DFT results

1. MgCd2ZnO4 (Imma): HSE calculated min. direct gap 1.94 eV, calculated E_gap with SO coupling 1.93 eV, density 6.98 g/cm^3, decomposition energy ΔEd (compound minus competing phases) 85 meV per atom
2. VLiSiO₄ (Pnma): r2SCAN+U calculated min. direct gap 1.43 eV
3. In₂Mg₂Se₄S (P-3m1): HSE calculated min. direct gap 1.62 eV
4. LiNbO3-type TaLiO₃: HSE calculated min. direct gap 5.43 eV [lab value: smallest direct gap = 4.9 eV (298 K)]
5. Pb₂Ni₂NbSc (R3m): HSE calculated min. direct gap 1.30 eV
6. Cr₂F₅ (C2/c): HSE calculated min. direct gap 2.61 eV
7. ZrCeSrBaO₆ (P-1): HSE calculated min. direct gap 4.29 eV, calculated E_gap with SO coupling 4.17 eV
8. α-Y₂Si₂O₇: HSE calculated min. direct gap 6.68 eV
9. ScAuS₂ (R-3m): HSE calculated min. direct gap 3.00 eV, calculated E_gap with SO coupling 1.93 eV
10. SnCrSe₃ (R-3): HSE calculated min. direct gap 1.42 eV
11. ZnTe (F-43m): r2SCAN+rVV10 calculated min. direct gap 1.84 eV [lab value: band gap = 2.39 eV (2 K)]
12. MgCd4TeS4 (I-4): HSE calculated min. direct gap 2.29 eV
13. Ti3SiO8 (P-43m): HSE calculated min. direct gap 3.86 eV
14. Au₂SiO₃ (P2₁2₁2₁): HSE calculated min. direct gap 2.98 eV, density 8.08 g/cm^3, decomposition energy ΔEd (compound minus competing phases) 237 meV per atom
15. ZnAl2Se4 (I-4): r2SCAN+rVV10 calculated min. direct gap 2.88 eV [lab value: band gap = 3.68 eV (single crystal, 10 K, direct, from A exciton series limit, E||c, excitonic reflection spectra)]
16. Sr₂SCl₂ (P-3m1): HSE06+D3 calculated min. direct gap 5.12 eV, calculated E_gap with SO coupling 4.82 eV, density 3.37 g/cm^3, decomposition energy ΔEd (compound minus competing phases) 60 meV per atom
17. Mo₄Gd₄O₁₁ (Pbam): r²SCAN calculated min. direct gap 0.31 eV, calculated E_gap with SO coupling 0.30 eV
18. TaGa₃Sr₃Si₂O₁₄ (P321): r²SCAN calculated min. direct gap 4.77 eV
19. Ag2HgSiSeS3 (Cm): HSE calculated min. direct gap 1.54 eV, density 5.50 g/cm^3, decomposition energy ΔEd (compound minus competing phases) 26 meV per atom
20. MgCu₂SiS₄ (I-42m): HSE calculated min. direct gap 3.02 eV [lab value: MgCu2SiS4 (Pmn21): band gap = 3.2 eV (powder, UV/Vis/NIR diffuse reflectance)]
21. MgCa₃Te₄ (Cmmm): HSEsol calculated min. direct gap 2.29 eV, density 4.53 g/cm^3, decomposition energy ΔEd (compound minus competing phases) 27 meV per atom
22. ErSeI (Pmmn): HSE (remark: 4f levels left out) calculated min. direct gap 2.99 eV, calculated E_gap with SO coupling 2.76 eV
23. N2O (Pnma): HSE calculated min. direct gap 7.59 eV
24. RuZrBiO₆ (P312): HSE calculated min. direct gap 1.61 eV